We ran r2SCAN+SOC on hole carriers in LaY$_7$O$_{12}$ (#15) (remark: The holes are so heavy that they may hop rather than move in bands, which the calculation assumes) and found that its Seebeck coefficient S at room temperature and doping concentration 1e+18 cm⁻³ is 752 μV K⁻¹, its Seebeck coefficient S at room temperature and doping concentration 1e+19 cm⁻³ is 554 μV K⁻¹, its Seebeck coefficient S at room temperature and doping concentration 1e+20 cm⁻³ is 356 μV K⁻¹ and its Seebeck coefficient S at room temperature and doping concentration 1e+21 cm⁻³ is 165 μV K⁻¹.
We ran r2SCAN and r2SCAN+rVV10 on Ba$_2$InGaS$_5$ (#36) and found that its low-frequency dielectric constant is 13.9.
When CaPd$_3$Ti$_4$O$_{12}$ (#204) is calculated with DFT-r2SCAN (remark: has imaginary modes; without LO-TO splitting), the ω$_{max}$(Γ) is 686 cm^-1.
When double perovskite Sr$_2$HoRuO$_6$ is calculated with DFT-r2SCAN, the V/N is 13.6 Å³ per atom. Measurements on Sr2HoRuO6 (P21/c) find a volume of 13.62 Å³/atom (diffraction).
We ran r2SCAN+SOC on n-type carriers in Cu$_2$MgSnTe$_4$ (#82) (remark: The undoped crystal's own electrons and holes change the coefficient by 10 μV/K or more up to 10¹⁹ per cm³ at 300 K, up to 10¹⁹ at 600 K and up to 10²⁰ at 900 K, and the second set's often at heavier doping and lower temperature too. Those values hang on the gap, and on giving electrons and holes the same relaxation time. r2SCAN usually makes a gap too narrow. HSE06 gives these bands a gap of 0.54 eV) and found that its Seebeck coefficient S at T = 900 K and doping concentration 1e+18 cm⁻³ is -43 μV K⁻¹, its Seebeck coefficient S at T = 900 K and doping concentration 1e+19 cm⁻³ is -64 μV K⁻¹, its Seebeck coefficient S at T = 900 K and doping concentration 1e+20 cm⁻³ is -145 μV K⁻¹ and its Seebeck coefficient S at T = 900 K and doping concentration 1e+21 cm⁻³ is -85 μV K⁻¹.
We ran DFT-r2SCAN on β-SrNH (remark: without LO-TO splitting) and found that its ω$_{max}$(Γ) is 3324 cm^-1.
When ordered Hg$_{0.5}$Cd$_{0.5}$Te (#31) is calculated with r2SCAN+SOC (remark: The undoped crystal's own electrons and holes change the coefficient by 10 μV/K or more up to 10¹⁸ per cm³ at 300 K, up to 10¹⁹ at 600 K and up to 10²⁰ at 900 K, and the second set's often at heavier doping and lower temperature too. Those values, of which some even have their sign reversed, hang on the gap, and on giving electrons and holes the same relaxation time. r2SCAN usually makes a gap too narrow. HSE06 gives these bands a gap of 0.45 eV), the undoped conductivity σ along lattice vector c divided by scattering time τ at room temperature is 0.082 ×10¹⁸ per Ω m s, the undoped conductivity σ along lattice vector c divided by scattering time τ at 600 K is 0.54 ×10¹⁸ per Ω m s and the undoped conductivity σ along lattice vector c divided by scattering time τ at 900 K is 1.3 ×10¹⁸ per Ω m s.
When ZnInGaTe$_2$Se$_2$ (#5) is calculated with r2SCAN and r2SCAN+rVV10 (remark: signs depend on the cell's orientation), the electronic EO coefficient r$_{12}$^el is 4.64 pm/V, the electronic EO coefficient r$_{61}$^el is 4.81 pm/V, the electronic EO coefficient r$_{43}$^el is -3.14 pm/V, the electronic EO coefficient r$_{32}$^el is -3.07 pm/V, the electronic EO coefficient r$_{22}$^el is 0.57 pm/V and the electronic EO coefficient r$_{41}$^el is 0.15 pm/V.
When n-type carriers in Sr$_6$ZrO$_8$ (#225) is calculated with r2SCAN+SOC, the Seebeck coefficient S at room temperature and doping concentration 1e+18 cm⁻³ is -493 μV K⁻¹, the Seebeck coefficient S at room temperature and doping concentration 1e+19 cm⁻³ is -307 μV K⁻¹, the Seebeck coefficient S at room temperature and doping concentration 1e+20 cm⁻³ is -167 μV K⁻¹ and the Seebeck coefficient S at room temperature and doping concentration 1e+21 cm⁻³ is -55 μV K⁻¹.
When n-type carriers in As$_2$Te$_2$S (#2) is calculated with HSE06+SOC, the Seebeck coefficient S at T = 600 K and doping concentration 1e+18 cm⁻³ is -582 μV K⁻¹, the Seebeck coefficient S at T = 600 K and doping concentration 1e+19 cm⁻³ is -388 μV K⁻¹, the Seebeck coefficient S at T = 600 K and doping concentration 1e+20 cm⁻³ is -205 μV K⁻¹ and the Seebeck coefficient S at T = 600 K and doping concentration 1e+21 cm⁻³ is -43 μV K⁻¹.
We ran DFT-r2SCAN on Cu$_2$CdGeTe$_2$S$_2$ (#5) and found that its maximum phonon wavenumber is 345 cm^-1, its highest long-wavelength LO phonon frequency ω$_{LO}$ is 345 cm^-1, its arithmetic mean of the phonon frequencies is 156 cm^-1, its Debye temperature θ$_D$ from the average phonon frequency is 299 K, its max. phononic bandgap width is 28 cm^-1 and its zero-point energy correction is 29.0 meV per atom.
We ran r2SCAN+SOC on electrons in β-SrCN2 (R-3m) and found that its Seebeck coefficient S at T = 600 K and doping concentration 1e+18 cm⁻³ is -515 μV K⁻¹, its Seebeck coefficient S at T = 600 K and doping concentration 1e+19 cm⁻³ is -319 μV K⁻¹ and its Seebeck coefficient S at T = 600 K and doping concentration 1e+20 cm⁻³ is -140 μV K⁻¹.
When Pt$_2$Sn$_3$ (#194) is calculated with DFT-r2SCAN, the superconducting pairing gap is 0.032 meV, the London penetration depth λ$_L$ is 42 nm, the coherence length in the superconducting state is 4400 nm, the Sommerfeld constant γ including the electron-phonon factor (1 + λ) is 5.0 mJ/(K² mol of formula units), the electronic density of states N(E$_F$) for both spin directions is 0.30 per eV per atom and the plasma energy ħω_p is 5.7 eV.
When Ag$_2$Mn$_3$(P$_2$O$_7$)$_2$ (#2) is calculated with r2SCAN+U and HSE06, the maximum polar LO phonon wavenumber is 1215 cm^-1.
When α-quartz SiO$_2$ is calculated with DFT-r2SCAN, the maximum polar LO phonon wavenumber is 1243 cm^-1.
When hole carriers in Ba$_2$LaSnS$_5$ (#36) is calculated with HSE06+SOC, the largest ratio of power factor to scattering time at room temperature is 0.16 ×10¹⁰ W/(m K² s), the largest ratio of power factor to scattering time at 600 K is 0.067 ×10¹⁰ W/(m K² s) and the largest ratio of power factor to scattering time at 900 K is 0.13 ×10¹⁰ W/(m K² s).